{"compound": "Ca2Sc2Sn2O", "space_group": "I4/mmm", "method": "r2SCAN meta-GGA", "ħω_p [eV]": 1.53, "RMS Fermi velocity [×10⁵ m/s]": 4.47, "figure of merit ρ0λ [×10⁻¹⁶ Ω m²]": 109, "lowest Drude plasma frequency [eV]": 1.18, "maximum Drude plasma frequency [eV]": 1.69, "ρλ along the most favorable axis [×10⁻¹⁶ Ω m²]": 91.4}
{"compound": "Y2Cr2O7", "space_group": "I41/a", "method": "r2SCAN+U", "elastic tensor component C16 [GPa]": 6.6}
{"compound": "La5Co3", "space_group": "P-1", "method": "r2SCAN meta-GGA", "shear modulus μ [GPa]": 12.0, "tensile modulus [GPa]": 32.5, "Poisson's ratio σ": 0.35, "ρ_calc [g/cm^3]": 6.80, "inverse volume compressibility [GPa]": 36.8, "Ranganathan–Ostoja-Starzewski anisotropy index": 0.62}
{"compound": "VMnIr6", "space_group": "P4/mmm", "method": "r2SCAN meta-GGA", "magnetic moment at the V site [μ_B]": 0.41, "magnetic moment at the Mn site [μ_B]": 3.50}
{"compound": "YWO4", "space_group": "C2", "method": "r2SCAN+U", "elastic tensor component C46 [GPa]": -8.8}
{"compound": "Ti3Bi", "space_group": "Pm-3n", "method": "r2SCAN meta-GGA", "unscreened plasma energy of the conduction electrons [eV]": 2.65, "lowest-energy plasmon [eV]": 17.19, "−Re(ε)/Im(ε) at a wavelength of 633 nm": 0.12, "percentage of solar radiation absorbed by an opaque slab [%]": 43, "visible light transmittance of a 10 nm film [%]": 25, "avg. Im ε_inter for λ from 800 to 2500 nm": 42}
{"compound": "FrPdIO6", "space_group": "P312", "method": "r2SCAN meta-GGA", "electron effective mass [m_e]": 2.90}
{"compound": "MgNi2Ge2", "space_group": "I4/mmm", "method": "r2SCAN meta-GGA", "3d-projected local density of states at the Fermi level per eV per nickel atom": 0.67, "4s-projected local density of states at the Fermi level per eV per germanium atom": 0.044, "4p-projected local density of states at the Fermi level per eV per germanium atom": 0.42}
{"compound": "Mg3Ga9Al2", "space_group": "Immm", "method": "r2SCAN meta-GGA", "real relative permittivity (n² − k²) at 633 nm": -29, "imaginary relative permittivity (2nk) at 633 nm": 39}
{"compound": "Pb3Te2S", "space_group": "Immm", "method": "r2SCAN+rVV10 shifted to the HSE06 gap", "theoretical absorption onset energy minus bandgap [eV]": 0.32, "E_onset (direct absorption, α = 10/μm) [eV]": 1.66, "direct-transition absorption coefficient α(589 nm) [per μm]": 44, "η_max of an ideal 0.5 μm thick solar cell (direct transitions only) [%]": 23.0}
{"compound": "La3Pd2In3", "space_group": "P-62m", "method": "r2SCAN meta-GGA", "magnitude of the Pd quadrupole coupling constant [MHz]": 203, "highest nuclear quadrupole resonance frequency of palladium [MHz]": 61.0, "electric field gradient Vzz at In [×10²¹ V/m²]": -9.86, "(Vxx − Vyy)/Vzz at the In site": 0.40, "magnitude of the In quadrupole coupling constant [MHz]": 184, "highest nuclear quadrupole resonance frequency of indium [MHz]": 30.3}
{"compound": "Rb2FePu3O12", "space_group": "C2/m", "method": "r2SCAN+U", "hull distance [meV/atom]": 101, "ρ_calc [g/cm^3]": 6.17}
{"compound": "LuAgP2S6", "space_group": "P-31c", "method": "r2SCAN+rVV10", "electron mass m* in the basal (ab) plane [m_e]": 1.1, "me*[001] [m_e]": 14}
{"compound": "C10H8MnN14", "space_group": "P-1", "method": "r2SCAN+rVV10 shifted to the HSE06 gap", "E_onset (direct absorption, α = 1/μm) [eV]": 2.92, "theoretical absorption onset energy minus bandgap [eV]": 0.08, "E_onset (direct absorption, α = 10/μm) [eV]": 4.58, "direct-transition absorption coefficient α(589 nm) [per μm]": 0.00, "η_max of an ideal 0.5 μm thick solar cell (direct transitions only) [%]": 3.6}
{"compound": "AgTe", "space_group": "C2/m", "method": "r2SCAN+rVV10", "remark": "metallic, and in good metals electrons carry most of the heat", "bulk modulus divided by modulus of rigidity": 2.68, "compressional wave velocity [km s⁻¹]": 2.78, "sound velocity vT (shear mode) [km s⁻¹]": 1.39, "mean sound speed [km s⁻¹]": 1.55, "θ_Debye [K]": 157, "lower limit of lattice thermal conductivity [W/(m K)]": 0.36}
{"compound": "ZrFe4B", "space_group": "P6/mmm", "method": "r2SCAN meta-GGA", "⟨V_Bader⟩(Zr) [Å^3]": 14.0, "⟨V_Bader⟩(Fe) [Å^3]": 12.6, "⟨V_Bader⟩(B) [Å^3]": 9.1}
{"compound": "Ca(VO)2(PO4)2", "space_group": "Fdd2", "expt.": "ordered moment = 0.9 μB (powder, for V, 1.8 K, saturation magnetization per V)", "method": "HSE06 hybrid DFT", "maximum magnitude of the atomic-sphere moment μ(V) [μ_B]": 0.74, "maximum magnitude of the atomic-sphere moment μ(O) [μ_B]": 0.12}
{"compound": "Sr2CeNpS6", "space_group": "P21/c", "method": "r2SCAN+rVV10", "net magnetization [Bohr magnetons per atom]": 0.30}
{"compound": "RhPdGe2", "space_group": "Pmc21", "method": "r2SCAN meta-GGA", "unscreened plasma energy of the conduction electrons [eV]": 3.65, "minimum Drude plasma frequency over polarization directions [eV]": 2.45, "lowest-energy plasmon [eV]": 18.86, "percentage of solar radiation absorbed by an opaque slab [%]": 47, "visible light transmittance of a 10 nm film [%]": 20, "spectral width of the hyperbolic regime [eV]": 0.00}
{"compound": "Sr2Pd5Zn5", "space_group": "Pmmm", "method": "r2SCAN meta-GGA", "worst-axis ρ0λ [×10⁻¹⁶ Ω m²]": 25.3}
{"compound": "BiBO3", "space_group": "R3m", "method": "r2SCAN shifted to the HSE06 gap", "n∞": 2.07, "high-frequency dielectric constant": 4.29, "n at 589 nm": 2.12, "optical birefringence (λ → ∞)": 0.134, "double refraction for 589 nm light": 0.153, "Abbe number (νd)": 29}
{"compound": "Mn6O5F7", "space_group": "P1", "method": "r2SCAN+U", "ΔHf [eV per atom]": -2.44}
{"compound": "Sr5MnFe4O10", "space_group": "Fmmm", "method": "r2SCAN+U", "hull distance [meV/atom]": 42, "ρ_calc [g/cm^3]": 5.25}
{"compound": "Na3Ca3InP4", "space_group": "P63mc", "method": "r2SCAN meta-GGA", "electron density-of-states effective mass [m_e]": 0.40, "conduction-band effective DOS at 300 K [cm⁻³]": 6.3e+18, "ΔE to next CB [eV]": 0.66, "effective mass of holes [m_e]": 0.56, "hole DOS effective mass [m_e]": 0.68, "effective density of states for holes at T = 300 K [cm⁻³]": 1.4e+19}
{"compound": "PbRhPuO6", "space_group": "P-31c", "method": "r2SCAN meta-GGA", "splitting between the top valence band and the next same-spin band [eV]": 0.04}
{"compound": "Ag3Zn4", "space_group": "P63/m", "method": "r2SCAN meta-GGA", "spectral width of the hyperbolic regime [eV]": 0.00, "avg. Im ε_inter for λ from 800 to 2500 nm": 51}
{"compound": "Ca3Ag7Ge4", "space_group": "C2/m", "method": "r2SCAN meta-GGA", "ħω_p [eV]": 3.52, "RMS Fermi velocity [×10⁵ m/s]": 5.47, "figure of merit ρ0λ [×10⁻¹⁶ Ω m²]": 22.4, "lowest Drude plasma frequency [eV]": 2.71, "maximum Drude plasma frequency [eV]": 4.70, "ρλ along the most favorable axis [×10⁻¹⁶ Ω m²]": 12.8}
{"compound": "In2(C2O4)(SeO3)2·4H2O", "space_group": "P-1", "method": "r2SCAN+rVV10", "electric field gradient Vzz at Se [×10²¹ V/m²]": -36.6, "(Vxx − Vyy)/Vzz at the Se site": 0.08}
{"compound": "TlGdZnSe3", "space_group": "Cmcm", "method": "r2SCAN+rVV10 shifted to the HSE06 gap", "refractive index na at 589 nm": 2.90, "index of refraction for b-polarized light (589 nm)": 2.83, "RI at 589 nm (along c)": 2.84}
{"compound": "Ni2Cu8Au", "space_group": "C2/m", "method": "r2SCAN meta-GGA", "⟨V_Bader⟩(Ni) [Å^3]": 11.4, "⟨V_Bader⟩(Cu) [Å^3]": 11.2, "⟨V_Bader⟩(Au) [Å^3]": 17.6}
{"compound": "Fe3AsN", "space_group": "I4/mcm", "method": "r2SCAN meta-GGA", "magnitude of the N quadrupole coupling constant [MHz]": 0.678, "highest nuclear quadrupole resonance frequency of nitrogen [MHz]": 0.509}
{"compound": "FePd2Au2", "space_group": "I4/mmm", "method": "r2SCAN meta-GGA", "elastic tensor component C11 [GPa]": 216, "elastic tensor component C12 [GPa]": 123, "elastic tensor component C13 [GPa]": 155, "elastic tensor component C33 [GPa]": 190, "elastic tensor component C44 [GPa]": 59.3, "elastic tensor component C66 [GPa]": 41.7}